{"formula": "ordered Hg₀.₁₂₅Zn₀.₈₇₅S₀.₇₅Te₀.₂₅", "sg": "P3m1, No. 156", "xc": "DFT (PBEsol)", "atomic volume [Å^3/atom]": 22.0}
{"formula": "Bi2 Sc3 Se1", "sg": "Immm, No. 71", "xc": "hybrid DFT (HSE06)", "remark": "without LO-TO splitting", "top zone-centre optical mode [cm⁻¹]": 226}
{"formula": "ordered AlP₀.₅As₀.₅", "sg": "P-4m2, No. 115", "xc": "hybrid DFT (HSE06)", "theoretical band gap [eV]": 1.93}
{"formula": "Br3 Cl1 Li2 Zn1", "sg": "Cm, No. 8", "xc": "DFT (PBEsol)", "CBM effective mass [m0]": 0.37}
{"formula": "Hf1 Mo2 Ta1", "sg": "Fm-3m, No. 225", "xc": "SevenNet-0 (machine-learned potential)", "polycrystalline longitudinal sound velocity [km/s]": 4.041, "transverse wave speed cT in a polycrystalline solid [km/s]": 1.101, "elastic-constant Debye temperature TD [K]": 143.6}
{"formula": "Ag1 Mo3", "sg": "P2/m, No. 10", "xc": "DFT (r2SCAN)", "remark": "without LO-TO splitting", "top zone-centre optical mode [cm⁻¹]": 237}
{"formula": "La1 P1 Rh1", "sg": "I4₁md, No. 109", "case": "[110] axis strained uniaxially by -2.4%", "xc": "optB88-vdW", "density of states within about 0.2 eV of the Fermi energy [states/eV per atom]": 0.540, "E(ε) − E(0) [meV atom⁻¹]": 4.228, "applied uniaxial stress (σ > 0 for tension) [GPa]": -2.827}
{"formula": "monoclinic Ba₂BiTaO₆", "xc": "OFR2", "theoretical minimum direct band gap [eV]": 2.497, "measured": "Ba2BiTaO6 (R-3): band gap 3.2 eV (film, 40 nm, optical absorption)"}
{"formula": "ZnPb2HgS4", "sg": "P-42m", "case": "on the lattice of ZnCd2HgS4", "xc": "DFT (PBEsol)", "softest optical mode frequency at q = 0 (negative if unstable) [cm⁻¹]": -81.69}
{"formula": "Li3 Nb1 S3 Te1", "sg": "R3m, No. 160", "xc": "DFT (r2SCAN)", "theoretical band gap [eV]": 2.51}
{"formula": "Br4 I2 Rb2 Te1", "sg": "I4/m, No. 87", "xc": "DFT-LDA", "atomic volume [Å^3/atom]": 34.0}
{"formula": "ErScO2", "sg": "R-3m", "xc": "PBEsol+SOC", "net magnetization [μB per atom]": 0.64}